First-principles data

AlGaSb2 [P-4m2, #115] / PBEsol / elastic Debye temperature: 268.0 K
InAl2P2As [I-4m2], -3% biaxial strain in the (001) plane / PBEsol (remark: without LO-TO splitting) / top optical phonon: 442 cm-1
C2NTi2V [I4mm, #107] / r2SCAN / energy of formation: -1.19 eV/atom
Ge2Si2TaTi [F222, #22] / r2SCAN / volume: 15.1 Å³/atom
VW [Pm-3m, #221] / PBE / density of states within about 0.4 eV of the Fermi level: 0.764 states/eV per atom
magnesite (CMgO3) [R-3c, #167], +1.6% biaxial strain in the (10-10) plane / PBEsol / lattice constant c: 15.12 Å / density: 2.948 g/cm³ / mean distance to the nearest neighbour: 1.456 Å / shortest distance from C to its first shell of neighbours: 1.294 Å / longest distance from C to its first shell of neighbours: 1.295 Å / strain normal to the (10-10) plane: -0.894 %; vs measured: unstrained CMgO3 (magnesite, R-3c): a = 4.633, c = 15.016 Å, density = 3 g/cm³
Br2KLi [P4/mmm, #123] / r2SCAN / volume: 29.9 Å³/atom
hcp Os, at 6 GPa / PBEsol (remark: without LO-TO splitting) / top optical phonon: 231 cm-1
C2NiY [Amm2, #38] / r2SCAN / density of states within about 0.2 eV of the Fermi level: 0.270 states/eV per atom / mean Fermi velocity: 4.014 10⁵ m/s / Drude plasma energy (mean over directions): 3.231 eV / resistivity times mean free path, ρλ (mean over directions): 21.03 10⁻¹⁶ Ω m²
cristobalite-type BO4P, at 3 GPa / PBEsol / volume: 10.1 Å³/atom; vs measured: BO4P (I-4) at ambient pressure: volume = 10.38 Å³/atom (diffraction)
SnSi2 [P3m1] / GW (G₀W₀@PBE) / calculated smallest direct gap: 0.580 eV
zinc-blende AlP, -1% uniaxial strain along [111] / GW (G₀W₀@PBE) / calculated band gap: 2.23 eV; vs measured: unstrained AlP (F-43m): band gap = 2.45 eV (300 K, indirect absorption edge)